{"compound": "AlNb4Mo5", "space_group": "#123", "method": "r2SCAN+rVV10", "average DOS within approximately ±0.2 eV of the Fermi level [states/eV per atom]": 0.748}
{"compound": "Pt2Ni3Pb4", "space_group": "#156", "system": "P = 9 GPa", "method": "mBEEF", "average DOS within approximately ±0.2 eV of the Fermi level [states/eV per atom]": 0.456}
{"compound": "Sc4BiTeSeS", "space_group": "#10", "method": "DFT (LDA)", "average DOS within approximately ±0.2 eV of the Fermi level [states/eV per atom]": 0.516}
{"compound": "AgIn6Sn", "space_group": "#123", "method": "r2SCAN+D3(BJ)", "remark": "doubtful", "average DOS within approximately ±0.2 eV of the Fermi level [states/eV per atom]": 0.447}
{"compound": "Ta4VW", "space_group": "#12", "system": "+0.75% shear deformation between [010] and [001]", "method": "DFT (r2SCAN)", "average DOS within approximately ±0.2 eV of the Fermi level [states/eV per atom]": 1.186, "strain energy [meV/atom]": 0.254, "shearing stress [GPa]": 0.548}
{"compound": "D019 Fe3Ga", "system": "biaxially strained by +3% in the (0001) plane, cell otherwise fixed", "method": "GAM", "average DOS within approximately ±0.2 eV of the Fermi level [states/eV per atom]": 1.022, "degree of spin polarisation around EF [%]": -68.72, "maximum site-projected spin moment [μB]": 2.793, "strain energy [meV/atom]": 16.95, "average in-plane stress (tensile positive) [GPa]": 7.519, "measured": "unstrained Fe3Ga (Fm-3m): ordered moment 1.7 μB (for Fe)"}
{"compound": "Mo2Co3Al", "space_group": "#65", "system": "P = 6 GPa", "method": "vdW-DF-cx", "average DOS within approximately ±0.2 eV of the Fermi level [states/eV per atom]": 0.777}
{"compound": "β-MnO2", "space_group": "#136", "system": "(001) in-plane biaxial strain of -0.75%", "method": "DFT (LDA)", "average DOS within approximately ±0.2 eV of the Fermi level [states/eV per atom]": 0.244, "maximum site-projected spin moment [μB]": 2.594, "measured": "unstrained MnO2 (P42/mnm): ordered moment 2.34 μB (for Mn)"}
{"compound": "Ti5In4", "space_group": "#139", "method": "BEEF-vdW", "average DOS within approximately ±0.2 eV of the Fermi level [states/eV per atom]": 0.835}
{"compound": "NbRuFeIn", "space_group": "#216", "method": "BEEF-vdW", "average DOS within approximately ±0.2 eV of the Fermi level [states/eV per atom]": 0.260, "average Fermi velocity [10⁵ m/s]": 1.786}
{"compound": "Ru7Co", "space_group": "#225", "method": "mBEEF", "average DOS within approximately ±0.2 eV of the Fermi level [states/eV per atom]": 0.979}
{"compound": "orthorhombic SrCuO2", "system": "+2% strain along the [010] axis, no transverse cell relaxation", "method": "r2SCAN+rVV10", "average DOS within approximately ±0.2 eV of the Fermi level [states/eV per atom]": 0.360, "degree of spin polarisation around EF [%]": -67.62, "maximum site-projected spin moment [μB]": 0.565, "strain energy [meV/atom]": 3.283, "tension-positive uniaxial stress [GPa]": 3.922}
{"compound": "LuAu2", "space_group": "#191", "system": "+2.4% uniaxial strain parallel to [0001]", "method": "OFR2", "average DOS within approximately ±0.2 eV of the Fermi level [states/eV per atom]": 0.581, "average Fermi velocity [10⁵ m/s]": 6.011, "tension-positive uniaxial stress [GPa]": 2.493}
{"compound": "ScCo2Ga", "space_group": "#63", "system": "lattice parameters set to ScPt2Ga values", "method": "DFT (PBEsol)", "average DOS within approximately ±0.2 eV of the Fermi level [states/eV per atom]": 1.090, "degree of spin polarisation around EF [%]": -48.76, "maximum site-projected spin moment [μB]": 1.162}
{"compound": "Pt2Ag3", "space_group": "#139", "method": "OFR2", "average DOS within approximately ±0.2 eV of the Fermi level [states/eV per atom]": 0.460}
{"compound": "Hf2Se3", "space_group": "#12", "system": "lattice parameters set to Hf2S3 values", "method": "HSE12", "average DOS within approximately ±0.2 eV of the Fermi level [states/eV per atom]": 0.307}